First-principles data

r2SCAN+U run on Ni4V2O9 (space group P-3c1) finished: V/N = 9.7 Å^3/atom
r2SCAN+rVV10 run on BeAl2Se4 (space group Pnma) finished: V/N = 19.6 Å^3/atom
r2SCAN+rVV10 run on Pt3Te4 (space group R3m) finished: V/N = 24.6 Å^3/atom; vs expt.: Pt3Te4 (R-3m): volume = 23.21 Å³/atom (diffraction)
r2SCAN run on Heusler Co2TiSn finished: V/N = 13.9 Å^3/atom; vs expt.: volume = 13.96 Å³/atom (diffraction)
r2SCAN+rVV10 run on Y2CTe (space group R-3m) finished: V/N = 22.2 Å^3/atom
HSE06 run on CsLiWO4 (lithium cesium tungstate) (space group I-4) finished: V/N = 21.0 Å^3/atom
rev-vdW-DF2 run on SrNiO3 (strontium nickelate) (space group C2/c) finished: V/N = 11.6 Å^3/atom
r2SCAN run on TaMnRu2 (space group Fm-3m) finished: V/N = 14.8 Å^3/atom
r2SCAN run on MnRuSn (space group F-43m) finished: V/N = 19.0 Å^3/atom
r2SCAN run on W5O14 (space group Cmmm) finished: V/N = 13.6 Å^3/atom
r2SCAN run on Ga11Ti2V11O48 (space group P1) finished: V/N = 9.8 Å^3/atom
r2SCAN run on FeCoBe2 (space group I4/mmm) finished: V/N = 9.5 Å^3/atom
r2SCAN run on RhGa8 (space group I4/mcm) finished: V/N = 17.1 Å^3/atom
r2SCAN+U run on wulfenite (PbMoO4) (space group I41/a) finished: V/N = 15.0 Å^3/atom; vs expt.: volume = 14.90 Å³/atom (diffraction)
r2SCAN run on ScTiPd3 (space group I4mm) finished: V/N = 16.3 Å^3/atom
PBEsol run on Th5Sn3B (space group P6_3/mcm) finished: V/N = 27.1 Å^3/atom
r2SCAN run on In6Ga (space group P4/mmm) finished: V/N = 25.9 Å^3/atom
r2SCAN+rVV10 run on Sb2O3 (space group Pccn) finished: V/N = 16.3 Å^3/atom; vs expt.: volume = 16.50 Å³/atom (diffraction)
PBEsol run on LiDy2Si2 (space group P4/mbm) finished: V/N = 20.6 Å^3/atom
r2SCAN run on LiAgAl2S4 (space group I-4) finished: V/N = 20.5 Å^3/atom
PBEsol run on Th2N (space group R-3m) finished: V/N = 22.3 Å^3/atom
HSE06 run on Cs3TaO2(O2)2 (space group Fmm2) finished: V/N = 22.4 Å^3/atom
r2SCAN+rVV10 run on TaC (tantalum(IV) carbide) (space group P6_3/mmc) finished: V/N = 11.3 Å^3/atom; vs expt.: TaC (Fm-3m): volume = 11.04 Å³/atom (diffraction)
r2SCAN+rVV10 run on HfZrCl8 (space group Cc) finished: V/N = 26.2 Å^3/atom